At the LDA level, La5AlO9 [P3m1, No. 156] shows an average volume per atom of 14.6 A^3/atom.
At the GGA-PBEsol level, a sheet of MoReSe4 (in the MoReS4 lattice) shows a N(E) within ~0.2 eV of EF of 0.387 states/eV per atom.
At the GGA-PBE level, ordered K0.5Na0.5HS [Pm, No. 6] (under biaxial strain of -1.5% in the (001) plane) (remark: doubtful) shows a lattice parameter a of 4.163 angstrom.
At the PET-OMat-S+D3(BJ) (machine-learned potential) level, rock-salt CaSe [Fm-3m] (+1.5% uniaxial strain along [110], other dimensions held) shows a strain energy of 1.679 meV atom⁻¹ and a longitudinal stress in uniaxial tension (+) or compression (−) of 1.380 GPa.
At the GGA-PBE level, YScInAlO6 [R3] (-1.5% uniaxial strain along [1-100]) shows a calculated min. direct gap of 3.895 eV.
At the GGA-PBE level, ordered Cd0.5Hg0.5BeSe2 [P3m1, No. 156] (in the CdHgBe2S4 lattice) shows a calculated bandgap energy of 0.95 eV.
At the LDA level, ordered W0.5Mo0.5S2 [P-6m2, No. 187] (+3.6% uniaxial strain parallel to [0001]) shows a strain energy of 2.278 meV atom⁻¹ and a longitudinal stress in uniaxial tension (+) or compression (−) of 1.300 GPa.
At the r2SCAN+D3(BJ) level, ordered As2Se0.5S0.5 [Pc, No. 7] shows a N(E) within ~0.4 eV of EF of 0.295 states/eV per atom.
At the optB88-vdW level, Ta4VC5 [R-3m, No. 166] (under biaxial strain of -1% in the (0001) plane) shows a N(E) within ~0.2 eV of EF of 0.390 states/eV per atom.
At the GGA-PBE level, Mg6HgS7 [R-3m, No. 166] shows a reciprocal of the direction-averaged inverse hole effective mass of 0.864 m₀.
According to AM05, β-silicon nitride [P6_3/m, No. 176] has an average volume per atom of 10.5 A^3/atom. As measured, it has a volume of 10.39 Å³/atom (150 K, diffraction).
According to r²SCAN, Ag2CuHgAs2S6 [P1] has an average volume per atom of 21.2 A^3/atom.
According to PET-OMAD-S (machine-learned potential), ordered Cd0.75Zn0.25S0.375Se0.625 [R3m, No. 160] (remark: without LO-TO splitting) has a maximum zone-center phonon frequency (no LO-TO splitting) of 258 1/cm.
At the GGA-PBE level, TiNb2N3 [I4/mmm, No. 139] shows a lattice parameter a of 3.091 angstrom, a c-axis lattice parameter of 13.09 angstrom, a density of 7.323 g cm⁻³ and an avg. NN distance rNN of 2.148 angstrom.
According to PET-MAD-S 1.6 (machine-learned potential), ordered Ga0.5Al0.5N [P3m1, No. 156] has an average volume per atom of 10.9 A^3/atom.
At the rev-vdW-DF2 level, Sc2Ge2Te5 [P-3m1, No. 164] (under biaxial strain of +1% in the (11-20) plane) shows a strain energy of 1.162 meV atom⁻¹ and a half-trace of the in-plane stress tensor (compression negative) of 0.683 GPa.
At the GGA-PBEsol level, Mg2TiSiO6 [Cm, No. 8] shows a calculated bandgap energy of 3.55 eV.
According to TPSS, HfZrN2 [P4/nmm] has a calculated bandgap energy of 0.00 eV.
According to MACE-MPA-0 (machine-learned potential), WCo2Cu [P3m1, No. 156] (remark: without LO-TO splitting) has a maximum zone-center phonon frequency (no LO-TO splitting) of 234 1/cm.
At the PET-MAD-S 1.6 (machine-learned potential) level, a sheet of GeTe (+1% biaxial strain in its plane) shows a strain energy of 1.256 meV atom⁻¹ and a mean normal membrane stress (tension positive) of 0.406 N/m.
According to r²SCAN, Li4Nb3Mn3Te2O16 [Cm, No. 8] (remark: not the ground state) has a net spin moment of 0.50 μ_B/atom.
At the r2SCAN+D3(BJ)-ATM level, WMo3S5Se3 [Cm] (-0.75% biaxial strain in the (100) plane) shows a calculated bandgap energy of 0.87 eV.
At the PBEsol+D3(BJ) level, gray arsenic [R-3m, No. 166] (remark: doubtful: it relaxed to a cell whose proportions differ from the given one's by over 8%) shows an average volume per atom of 19.8 A^3/atom. Experimentally, As (R-3m) has a volume of 21.33 Å³/atom (78 K, diffraction).
According to PET-OMat-S (machine-learned potential), HfNbN2 [P4/mmm] has an average volume per atom of 11.3 A^3/atom.